Calculated properties

VW₂S₄ in C2/m, no. 12 | r²SCAN | volume: 16.6 Å³ per atom
CuCNTe in R3m, no. 160 | GGA-PBEsol | elastic constant C13: 24.86 GPa | elastic constant C33: 157.8 GPa | elastic constant C44: 7.47 GPa | Poisson's ratio (Hill average): 0.350 | longitudinal speed of sound in a polycrystal: 3.937 km/s | transverse speed of sound in a polycrystal: 1.891 km/s
VNbWC3 in I4mm, +1.5% uniaxial strain along [100] | PET-MAD-S 1.6 (machine-learned potential) | energy relative to the unstrained cell: 2.161 meV/atom | uniaxial stress, positive in tension: 4.507 GPa
wurtzite zinc selenide in P6₃mc, no. 186, -1.5% biaxial strain in the (10-10) plane | r²SCAN (remark: without LO-TO splitting) | top optical phonon: 224 cm⁻¹ [experimental value: unstrained ZnSe (zinc blende, F-43m): highest zone-centre phonon 205 cm⁻¹ (powder, 300 K, Raman scattering)]
CdZn₃O₄ in P4̄m2, no. 115 | MS1 | energy of formation: -1.31 eV per atom
NaTlS in P3m1, no. 156 | mBJ (remark: doubtful) | mean electron mass: 0.61 electron masses
TiMo₇ in P4/mmm, no. 123 | r²SCAN | density: 9.572 g/cm³ | mean distance to the nearest neighbour: 2.724 Å | lattice constant a: 4.448 Å | lattice constant c: 6.309 Å | mean distance from the Ti site to its 8 nearest neighbours: 2.732 Å
copper metasilicate (CuSiO₃) in Pmma, no. 51 | rMS-RPBEl (remark: not the ground state) | net moment: 0.20 μB per atom
tin diselenide (SnSe₂) in P6₃/mmc, no. 194 | r2SCAN+D3(BJ) | energy of formation: -0.17 eV per atom [experimental value: SnSe2 (P-3m1): formation enthalpy -125 kJ/mol (298 K)]
Be₃Hg₂Se₃Te₂ in Cm, no. 8 | WC (remark: doubtful: it includes the strain energy of another functional's geometry) | energy of formation: -0.38 eV per atom
CaMg₂Zn₃ in P4/mmm, no. 123 | MACE-MPA-0 (machine-learned potential) | energy of formation: -0.15 eV per atom
NbNi₆Ge in P6̄m2, no. 187 | GGA-PBEsol | density of states within about 0.2 eV of the Fermi level: 0.449 states/eV per atom | shear modulus (Hill average): 78.27 GPa | Young's modulus (Hill average): 210.4 GPa | elastic constant C11: 356.5 GPa | elastic constant C12: 171.2 GPa | elastic constant C13: 146.0 GPa
ZnInAlTe₄ in I4̄, no. 82 | HISS+SOC | elastic Debye temperature: 200.7 K
In₂Ga₂AsP₂Sb in P2, no. 3 | HSEsol | theoretical band gap: 0.51 eV
Ga3NP2 in Imm2, +1.6% biaxial strain in the (001) plane | MS-PBEl | volume: 17.4 Å³ per atom
HfPtGe in P6̄2m, no. 189 | HSE06 | density of states within about 0.2 eV of the Fermi level: 0.253 states/eV per atom